DFT results

* rhombohedral AlGaN2 (R3m, rhombohedral), under an applied pressure of 4.5 GPa: PET-MAD-S 1.6 (machine-learned potential) volume 10.7 Å3/atom
* cubic Cs2SiF6 (Fm-3m, cubic): DFT (PBEsol) volume 19.1 Å3/atom [experiment: volume = 19.52 Å³/atom (diffraction)]
* tetragonal Rh2SrGe2 (I4/mmm, tetragonal): DFT (PBE) volume 19.6 Å3/atom
* HfGeO4 (I41md): DFT (PBEsol) volume 11.0 Å3/atom [experiment: HfGeO4 (I41/a): volume = 10.34 Å³/atom (diffraction)]
* B11 CuTi: PET-OMAD-S (machine-learned potential) volume 13.8 Å3/atom [experiment: volume = 14.22 Å³/atom (diffraction)]
* beta-HgS (F-43m, cubic): DFT (PBEsol) volume 25.5 Å3/atom [experiment: volume = 25.05 Å³/atom (diffraction)]
* cubic AlCuAg (F-43m, cubic): DFT (LDA) volume 16.0 Å3/atom
* rocksalt HfC, +0.5% equibiaxial strain in (110): PET-OMat-S (machine-learned potential) volume 12.6 Å3/atom
* antifluorite K2Se: CHGNet 0.3.0 (machine-learned potential) volume 38.8 Å3/atom [experiment: volume = 37.69 Å³/atom (diffraction)]
* fluorite-type CoSi2 (Fm-3m), at 15 GPa: DFT (r2SCAN) volume 11.7 Å3/atom [experiment: CoSi2 (Fm-3m) at ambient pressure: volume = 12.87 Å³/atom (diffraction)]
* K2PtC2 (P-3m1): DFT (PBE) volume 24.5 Å3/atom
* tetragonal Al5RhTa2 (P4/mmm, tetragonal): DFT (PBE) volume 16.0 Å3/atom
* WC-type NbN, uniaxial strain ε = -1% along [11-20]: CHGNet 0.3.0 (machine-learned potential) volume 11.1 Å3/atom [experiment: unstrained NbN (P-6m2): volume = 10.44 Å³/atom (diffraction)]
* trigonal AlAg (P-3m1, trigonal): EAM (force field) (remark: doubtful: it relaxed to a cell whose proportions differ from the given one's by over 8%) volume 17.0 Å3/atom [experiment: AlAg (R-3m): volume = 17.18 Å³/atom (diffraction)]
* rock-salt CaSe (Fm-3m): DFT (PBE) volume 26.7 Å3/atom
* ScIrSi3 (I4mm): DFT (PBE) volume 16.6 Å3/atom
* tetragonal AlHf2 (I4/mcm, tetragonal): SevenNet-l3i5 (machine-learned potential) volume 20.4 Å3/atom
* Ga-I, under an applied pressure of 10 GPa: DFT (PBE) volume 17.9 Å3/atom [experiment: Ga (Cmce) at ambient pressure: volume = 19.47 Å³/atom (diffraction)]
* rocksalt AgCl: DFT (PBE) volume 22.0 Å3/atom [experiment: volume = 21.33 Å³/atom (diffraction)]
* 3R-AlCuO2, under an applied pressure of 8 GPa: DFT (LDA) volume 9.3 Å3/atom [experiment: AlCuO2 (R-3m) at ambient pressure: volume = 10.04 Å³/atom (diffraction)]
* chalcopyrite-type ZnGeP2: DFT (PBEsol) volume 19.7 Å3/atom [experiment: volume = 20.05 Å³/atom (diffraction)]
* α-CsCl (Pm-3m, cubic): DFT (r2SCAN) volume 35.3 Å3/atom [experiment: volume = 34.84 Å³/atom (diffraction)]
* rocksalt BaS: DFT (PBEsol) volume 31.9 Å3/atom [experiment: volume = 32.58 Å³/atom (diffraction)]
* CdTe, -0.5% equibiaxial strain in (001): PET-MAD-S 1.6+D3(BJ) (machine-learned potential) volume 34.4 Å3/atom [experiment: unstrained CdTe (F-43m): volume = 34.01 Å³/atom (diffraction)]